GaIn2Sc3 in P4/mmm, No. 123 by r²SCAN → V/N 21.0 Å3/atom
MnYbGe in Pnma, No. 62 by r²SCAN → V/N 20.0 Å3/atom; vs lab value: volume 20.85 Å³/atom (diffraction)
CrWV in Cmcm, No. 63 by r²SCAN → V/N 13.5 Å3/atom
Au3PdLa2Ge4 in P4mm, No. 99 by r²SCAN → V/N 20.6 Å3/atom
AlCu6Sc2 in P-3m1, No. 164 by r²SCAN → V/N 14.4 Å3/atom
AgLi2I3 in Cc, No. 9 by r²SCAN+rVV10 → V/N 32.7 Å3/atom
PaMnSeS2 in P21/m, No. 11 by r²SCAN → V/N 22.0 Å3/atom
KSr2LaTe4 in P2/m by r²SCAN+rVV10 → V/N 37.1 Å3/atom
Pb4NaKRb2 in Cmcm, No. 63 by r²SCAN → V/N 41.3 Å3/atom
AuPdTi2 in P4/mmm, No. 123 by r²SCAN → V/N 16.1 Å3/atom
SnCa2Na4As4 in Cc, No. 9 by r²SCAN+rVV10 → V/N 26.1 Å3/atom
RaTeSe2 in Pm by r²SCAN+rVV10 → V/N 32.9 Å3/atom
V2AlN in P63/mmc by r²SCAN → V/N 11.7 Å3/atom
AgErBaSe3 in Cmcm, No. 63 by r²SCAN+rVV10 → V/N 26.3 Å3/atom
C12H8Cu2N4S3 in P2/c by r²SCAN+rVV10 → V/N 12.2 Å3/atom
Tl2OsCl6 in I4/mmm by r²SCAN+rVV10 → V/N 25.3 Å3/atom
Na2EuMgSb2 in Pmc21 by r²SCAN+rVV10 → V/N 28.4 Å3/atom
Sc4CI2Br3 in C2/m by r²SCAN+rVV10 → V/N 24.3 Å3/atom
Ag2ZrHfGe4 in P4mm, No. 99 by r²SCAN → V/N 17.9 Å3/atom
C14H7N3O6 in P2/c, No. 13 by r²SCAN+rVV10 → V/N 10.4 Å3/atom
Ga2Ag5Ca in Immm, No. 71 by r²SCAN → V/N 19.5 Å3/atom
RhCa4 in I41/amd, No. 141 by r²SCAN → V/N 34.0 Å3/atom
Ir2Zr3Hf in Pmc21, No. 26 by r²SCAN → V/N 20.4 Å3/atom
CrSc3Na3Se8 in R-3m, No. 166 by r²SCAN → V/N 23.7 Å3/atom